| Compound | Symmetry | experimental value | Method | Remark | Result |
|---|---|---|---|---|---|
| FeVSiO5 | C2/c | - | r2SCAN+U | - | largest atomic moment 3.99 μB; magnetisation 0.39 T; lead of parallel spins over the best other order -134 meV per magnetic atom |
| ScFe3Co2 | P6/mmm | - | r²SCAN | - | largest atomic moment 2.80 μB; magnetisation 1.52 T; size of the spin polarisation at Fermi level 46 %; lead of parallel spins over the best other order 131 meV per magnetic atom |
| Sr5Sn2Ge | I4/mcm | - | r²SCAN | - | largest atomic moment 0.19 μB; magnetisation 0.04 T; size of the spin polarisation at Fermi level 78 %; lead of parallel spins over the best other order 13 meV per magnetic atom |
| Rb4CuPdS4 | C2/m | - | r2SCAN+rVV10 | the magnetic order is undecided | largest atomic moment 0.37 μB; magnetisation 0.04 T; lead of parallel spins over the best other order 0.0 meV per magnetic atom |
| NaMoO2 | R-3m | - | r2SCAN+U | - | largest atomic moment 1.76 μB; magnetisation 0.00 T; lead of parallel spins over the best other order -120.9 meV per magnetic atom |
| La2FeCrO6 | P21/c | - | r2SCAN+U | - | largest atomic moment 3.93 μB; magnetisation 0.00 T; lead of parallel spins over the best other order -110 meV per magnetic atom |
| V2SiO4 | Pmma | - | r2SCAN+U | - | largest atomic moment 2.18 μB; magnetisation 0.00 T; lead of parallel spins over the best other order -295 meV per magnetic atom |
| CrI2 | I41/amd | CrI2 (Cmc21): ordered moment 2.95 μB (for Cr, 8 K, time-of-flight neutron powder diffraction) | r2SCAN+rVV10 | - | largest atomic moment 3.69 μB; magnetisation 0.00 T; lead of parallel spins over the best other order -10 meV per magnetic atom |
| Mg9V7O16 | C2/m | - | r2SCAN+U | - | largest atomic moment 2.21 μB; magnetisation 0.00 T; lead of parallel spins over the best other order -234 meV per magnetic atom |
| RhRu2O6 | Pbcn | - | r²SCAN | - | largest atomic moment 0.94 μB; magnetisation 0.00 T; size of the spin polarisation at Fermi level 0.00 %; lead of parallel spins over the best other order -59 meV per magnetic atom |
| SrMn2Ge | Pmmn | - | r²SCAN | - | largest atomic moment 3.89 μB; magnetisation 0.04 T; size of the spin polarisation at Fermi level 39 %; lead of parallel spins over the best other order -34 meV per magnetic atom |
| FeTiO3F | Cc | - | r2SCAN+U | - | largest atomic moment 3.94 μB; magnetisation 0.00 T; lead of parallel spins over the best other order -117 meV per magnetic atom |
| NbRuIn2Sn3 | Pmmm | - | r²SCAN | - | largest atomic moment 0.44 μB; magnetisation 0.00 T; size of the spin polarisation at Fermi level 0.00 %; lead of parallel spins over the best other order -10 meV per magnetic atom |
| Ba2MnF7 | C2/m | - | r2SCAN+U | - | largest atomic moment 3.27 μB; magnetisation 0.00 T; lead of parallel spins over the best other order -40 meV per magnetic atom |
| SnMo3SiN5 | P2/m | - | r2SCAN+rVV10 | - | largest atomic moment 0.86 μB; magnetisation 0.00 T; size of the spin polarisation at Fermi level 0.00 %; lead of parallel spins over the best other order -70 meV per magnetic atom |
| NbCo2As3 | Pmn21 | - | r2SCAN+rVV10 | the magnetic order is undecided | largest atomic moment 0.42 μB; magnetisation 0.06 T; size of the spin polarisation at Fermi level 23 %; lead of parallel spins over the best other order 0.0 meV per magnetic atom |
| Mg3V2O5 | R-3m | - | r2SCAN+U | - | largest atomic moment 2.16 μB; lead of parallel spins over the best other order -310 meV per magnetic atom |
| Co3AuO6 | P21/c | - | r2SCAN+U | - | largest atomic moment 1.87 μB; magnetisation 0.46 T; lead of parallel spins over the best other order 10 meV per magnetic atom |
| Ti2TcO6 | Pbcn | - | r²SCAN | - | largest atomic moment 1.62 μB; magnetisation 0.00 T; lead of parallel spins over the best other order -37 meV per magnetic atom |
| Li4Zn7CoMo8Re4O48 | R3m | - | r2SCAN+U | the magnetic order is undecided | largest atomic moment 2.48 μB; magnetisation 0.01 T; lead of parallel spins over the best other order 0.0 meV per magnetic atom |
| CoCuBe | P4/mmm | - | PBEsol | the magnetic order is undecided | largest atomic moment 0.37 μB; magnetisation 0.15 T; size of the spin polarisation at Fermi level 50 %; lead of parallel spins over the best other order 0.0 meV per magnetic atom |
| FeSc3O6 | C2/c | - | r2SCAN+U | - | largest atomic moment 4.03 μB; magnetisation 0.00 T; lead of parallel spins over the best other order -51 meV per magnetic atom |
| Ca3IrO6 | P21/c | - | HSE06 | - | largest atomic moment 1.26 μB; magnetisation 0.00 T; lead of parallel spins over the best other order -18 meV per magnetic atom |
| Li9ZnFe10Se12S8 | I-4 | - | r2SCAN+U+rVV10 | - | largest atomic moment 3.70 μB; magnetisation 0.01 T; lead of parallel spins over the best other order -277 meV per magnetic atom |
| Ba2Mn2O5 | P1 | - | r²SCAN | - | largest atomic moment 3.24 μB; magnetisation 0.00 T; lead of parallel spins over the best other order -69.4 meV per magnetic atom |
| Cr7N | C2/m | - | r²SCAN | - | largest atomic moment 2.65 μB; magnetisation 0.00 T; size of the spin polarisation at Fermi level 0.00 % |
| ScMgNi5 | R3m | - | r²SCAN | the magnetic order is undecided | largest atomic moment 0.84 μB; magnetisation 0.08 T; size of the spin polarisation at Fermi level 19 %; lead of parallel spins over the best other order 0.0 meV per magnetic atom |
| AgFeO(SeO3) | P21 | - | r2SCAN+U+rVV10 | - | largest atomic moment 3.77 μB; magnetisation 0.00 T; lead of parallel spins over the best other order -145 meV per magnetic atom |
| Pa3Cr2Si3 | Cmcm | - | r²SCAN | - | largest atomic moment 2.75 μB; magnetisation 0.00 T; size of the spin polarisation at Fermi level 0.00 %; lead of parallel spins over the best other order -97.7 meV per magnetic atom |
| K4AgCuSiF12 | Immm | - | r2SCAN+U+rVV10 | - | largest atomic moment 0.72 μB; magnetisation 0.00 T |
| MnFeSe2I | P21/m | - | r2SCAN+rVV10 | - | largest atomic moment 4.19 μB; magnetisation 0.00 T; lead of parallel spins over the best other order -242 meV per magnetic atom |
| NbV2Ga | Fm-3m | - | r²SCAN | - | largest atomic moment 2.07 μB; magnetisation 0.00 T; lead of parallel spins over the best other order -336 meV per magnetic atom |